First-principles data

* rhombohedral CdCo<sub>3</sub>O<sub>4</sub> (R3m): DFT-r2SCAN (remark: not the ground state) magnetization M 1.13 μB/atom
* MnFeAl2 (P4/mmm), -1% biaxial strain in the (100) plane: DFT-r2SCAN magnetization M 1.29 μB/atom [experimental value: unstrained MnFeAl2 (alloy, Pm-3m): saturation moment per atom = 0.4725 μB (5 K, vibrating sample magnetometry)]
* monoclinic VW<sub>2</sub>S<sub>4</sub> (C2/m): DFT-r2SCAN magnetization M 0.43 μB/atom
* orthorhombic ScV<sub>3</sub>O<sub>4</sub>Br<sub>4</sub> (Fmm2): r2SCAN+D3(BJ) magnetization M 0.50 μB/atom
* tetragonal Sr<sub>2</sub>CoAuO (P4/mmm): r2SCAN+SOC magnetization M 0.20 μB/atom
* rhombohedral Ni<sub>4</sub>Ag (R-3m), on the lattice of Pd4Ag: DFT-PBEsol magnetization M 0.55 μB/atom
* cubic VNi (Pm-3m): DFT-HSE06 magnetization M 1.50 μB/atom
* Ba2MnZn2As2O2 (I4/mmm), -1% biaxial strain in the (001) plane: DFT-HSE06 magnetization M 0.55 μB/atom
* Hf4CoAg (P4/mmm): DFT-HSE06 magnetization M 0.20 μB/atom
* rhombohedral MgCrCl<sub>6</sub> (R-3): DFT (LDA) magnetization M 0.25 μB/atom
* Ni2Co3Pd (P-6m2), -1.5% biaxial strain in the (11-20) plane, other dimensions held: DFT-PBEsol magnetization M 1.13 μB/atom
* orthorhombic MnNiO<sub>2</sub> (Cmmm), on the lattice of MgNiO2: DFT-HSE06 magnetization M 1.25 μB/atom